Calculated properties

trigonal Ga$_{2}$B$_{2}$As$_{3}$Sb [P3m1, #156], +1% (10$\bar{1}$0) biaxial strain; PET-MAD-S 1.6 (machine-learned potential); energy relative to the unstrained cell: 2.437 meV/atom; mean in-plane stress, positive in tension: 1.927 GPa
triclinic C$_{4}$F$_{4}$S$_{3}$ [P$\bar{1}$, #2]; rVV10; lowest optical phonon at the zone centre (negative if imaginary): 36.59 cm⁻¹
rhombohedral Y$_{6}$FeO$_{12}$ [R$\bar{3}$, #148]; MACE-MPA-0 (machine-learned potential); bulk modulus: 131 GPa
monoclinic Sr$_{2}$UCu$_{2}$S$_{5}$ [C2/m, #12]; PBEsol; volume: 21 Å³/atom
tetragonal Fe$_{2}$GaSi [P4/mmm, #123]; HSE06 (remark: doubtful: it includes the strain energy of another functional's geometry); formation energy: 0.3 eV/atom
monoclinic C$_{7}$Si$_{5}$ [Pm, #6]; MS-PBEl; density of states within about 0.4 eV of the Fermi level: 0.141 states/eV per atom
orthorhombic CsMg$_{3}$CdBi$_{3}$ [Pmm2, #25]; SCAN0; theoretical smallest direct gap: 1.523 eV
trigonal ZrSnPtS$_{6}$ [P3m1, #156]; HSE06 (remark: doubtful: it includes the strain energy of another functional's geometry); formation energy: -0.8 eV/atom
monoclinic NiSi$_{2}$P$_{3}$ [Cc, #9]; PBEsol; density of states within about 0.4 eV of the Fermi level: 0.364 states/eV per atom; energy relative to the Imm2 order: 19.85 meV/atom
hexagonal GST-147 [P$\bar{3}$m1, #164], +3% shear deformation between [0001] and [1$\bar{1}$00]; SCAN+rVV10; energy relative to the unstrained cell: 2.810 meV/atom; shear stress: 0.984 GPa
orthorhombic Be$_{2}$ZnS$_{2}$Se [Cmc2$_{1}$, #36]; HSE06; theoretical smallest direct gap: 4.546 eV
fluorite-type PtSn$_{2}$; BEEF-vdW; volume: 24 Å³/atom [lab value: volume 22.25 Å³/atom (diffraction)]